Computed values

| Compound | Symmetry | Case | Theory | Result | measured |
|---|---|---|---|---|---|
| Y2C3N6 | C2/m, monoclinic | under biaxial strain of +2.4% in the (001) plane, other dimensions fixed | LC-ωPBE | theoretical min. direct gap 8.998 eV; ΔE vs. the undeformed cell 8.945 meV atom⁻¹; ⟨σ∥⟩ (tension positive) 4.481 GPa | - |
| Rb2AuAs | Cmcm | - | r2SCAN | ρ 5.580 g/cc; average distance from each atom to its closest neighbor 3.013 angstrom; lattice constant a 10.46 angstrom; lattice parameter b 7.731 angstrom; lattice constant c 6.518 angstrom; ⟨d⟩ from the Rb site to its 15 NNs 3.859 angstrom | - |
| sodium silver hafnium sulfide (NaAg3HfS4) | P-43m, cubic | +3.38% [001]/[110] shear strain | PBEsol | lowest Γ-point phonon frequency excluding acoustic modes (imaginary reported as negative) 42.14 1/cm; mean clamped-ion dielectric constant 5.269; orientationally averaged refractive index in the long-wavelength limit 2.296 | - |
| calcite-type MgCO3 | - | (0001)-plane biaxial strain: +0.75% | PET-OMat-S (machine-learned potential) | average lattice thermal conductivity at room temperature 13.40 W m⁻¹ K⁻¹; κL perpendicular to c at room temperature 13.77 W m⁻¹ K⁻¹; c-axis lattice thermal conductivity at room temperature 12.66 W m⁻¹ K⁻¹; lattice thermal conductivity (κxx + κyy + κzz)/3 at room temperature with one isotope per element 13.72 W m⁻¹ K⁻¹ | MgCO3 (R-3c): thermal conductivity 7.95 W/(m K) (polycrystal, 99% dense, 308 K, measured on a machined disk); unstrained MgCO3 (magnesite, R-3c): thermal conductivity 5.83 W/(m K), thermal conductivity 5.83 W/(m K) (polycrystal, 298 K, average over crystal orientations) |